Ca2Co2Cu (Immm) / SevenNet-l3i5 (machine-learned potential) (remark: doubtful: it relaxed to a cell whose proportions differ from the given one's by over 8%) / lowest zone-centre optic mode frequency (negative when imaginary) 75.83 1/cm
RaCrS2 (P4/nmm), opposite spins on successive (110) layers / r2SCAN meta-GGA / largest single-site spin moment (m_max) 3.369 μB / E − E(FM start) 96.93 meV per Cr atom
LaScAl2O6 (Imm2), +0.8% (001) biaxial strain / MACE-MPA-0 (machine-learned potential) / V/N 10.7 Å^3/atom
Na2ScAsSe2S2 (P2/m), at the lattice parameters of Na2ScSbSe2S2 / CAM-B3LYP / theoretical Eg 4.13 eV
IrGe (P6_3/mmc) / HSE06 hybrid DFT / theoretical Eg 0.00 eV; vs experiment: IrGe (phase not stated): band gap = 0 eV (a metal, no gap)
Zn3NbAu4 (P4/mmm) / PET-MAD-S 1.6 (machine-learned potential) / elastic stiffness coefficient c44 60.80 GPa / Poisson's ratio from the Hill-averaged bulk and shear moduli 0.393 / polycrystalline longitudinal sound velocity 3.408 km s⁻¹ / transverse elastic wave velocity in the polycrystal 1.428 km s⁻¹ / Debye temperature from elastic constants 190.5 K
CrMo3C2N2 (P-6m2) / revTPSS / R(589 nm) 59.95 % / refractive index n (λ = 589 nm) 3.699 / absorption index k at 589 nm 3.855 / refractive index n (λ = 193 nm) 2.316 / absorption index k at 193 nm 2.437
CaNi2Pd2Ga6 (Amm2) / DFT (PBEsol) / E_f -0.53 eV per atom
C22H12Te4 (P-1) / DD-RSH-CAM / theoretical Eg 1.99 eV
beryllium diphosphide (BeP2) (P2_1/c) / HSE06 hybrid DFT / theoretical Eg 1.77 eV
silicon(IV) selenide (SiSe2) (C222_1) / rev-vdW-DF2 / V/N 28.5 Å^3/atom; vs experiment: SiSe2 (Ibam): volume = 28.25 Å³/atom (diffraction)
Ru4NiCu3Al8 (Amm2), -0.5% (010) biaxial strain / DFT (PBEsol) / V/N 12.9 Å^3/atom